Computed values

PBEsol predicts that Te on the Se site (TeSe) in ThOSe (P4/nmm) (1 of 8 replaced) has a substitution energy E_sub of 1.19 eV.
PBE gives Se substituting for S (site 2 of 4) in HfSnS4 (P3m1) (1 in 16) (remark: doubtful: it includes the strain energy of another functional's geometry) a substitution energy E_sub of 0.13 eV.
Measurements on SnO2 (rutile, P42/mnm) find an ionisation energy of 8.5 eV. PBEsol predicts that the (0001) surface plane of SnO2 (P3221) (slab thickness = 6.3 Å) has an ionisation energy of 7.77 eV.
PBE+D3(BJ) predicts that Cd substituting for In (next to 1 As and 3 P) in In3GaP3As (Pmm2) (8.33% Cd) has a calculated largest E_g near the Fermi energy of 0.346 eV and a calculated occupied-unoccupied gap of 0.000 eV.
PBEsol predicts that the (11-20) surface plane of NiFe (R-3m) (slab thickness = 3.7 Å) (remark: doubtful) has an electronic DOS in a window of about ±0.2 eV centered on the Fermi energy of 1.219 states/eV per atom.
PET-OMAD-S (machine-learned potential) gives neutral Nb on the Hf site (NbHf) (site 3 of 4) in Hf4ZrNbN6 (P3m1) (36-atom supercell, referenced to the pure elements) a formation enthalpy of 1.43 eV.
PBEsol predicts that the (10-10) surface plane of CoCu (P-3m1) (slab thickness = 4.3 Å) has an E_surf of 2.16 J/m2.
PBEsol gives a neutral lattice vacancy (VSn) (site 1 of 2) in Sn (P63/mmc) (32-site supercell) an average outward movement of the atoms coordinating the defect site of -0.551 Å and a largest displacement magnitude among host-lattice atoms of 0.806 Å.
LDA gives TaNbCN (P3m1) (remark: doubtful: it includes the strain energy of another functional's geometry) a ΔE_f of -0.93 eV/atom.
r²SCAN gives HfGeO4 (Cmmm) a ΔE_f of -2.80 eV/atom.
PBE predicts that Hf3ZrNb4N8 (P-6m2) has an electronic DOS in a window of about ±0.4 eV centered on the Fermi energy of 0.355 states/eV per atom.
LDA gives HgGeSb2 (R3m) a ΔE_f of 0.16 eV/atom.